HSE06+D3 gives wurtzite AlN a modulus of elasticity in shear (isotropic) of 132 GPa, an E (polycrystalline average) of 330 GPa, a Poisson's ratio (polycrystalline average) of 0.252, an elastic stiffness c11 of 418 GPa, an elastic stiffness c12 of 151 GPa and an elastic stiffness c13 of 119 GPa. Experimentally, AlN (P63mc) has a shear modulus of 131 GPa (ceramic, average over several tests, plate impact tests), a Young's modulus of 350 GPa (typical value), a Poisson's ratio of 0.25 (ceramic, hot-pressed), a C11 of 410.5 GPa (single crystal, ultrasonic pulse-echo), a C12 of 148.5 GPa (single crystal, 300 K) and a C13 of 101 GPa (wurtzite).
revPBE+D3 gives alpha-BeH$_{2}$ a modulus of elasticity in shear (isotropic) of 31.3 GPa, an E (polycrystalline average) of 70.3 GPa, a Poisson's ratio (polycrystalline average) of 0.122, an elastic stiffness c11 of 68.0 GPa, an elastic stiffness c12 of 2.5 GPa and an elastic stiffness c13 of 2.4 GPa.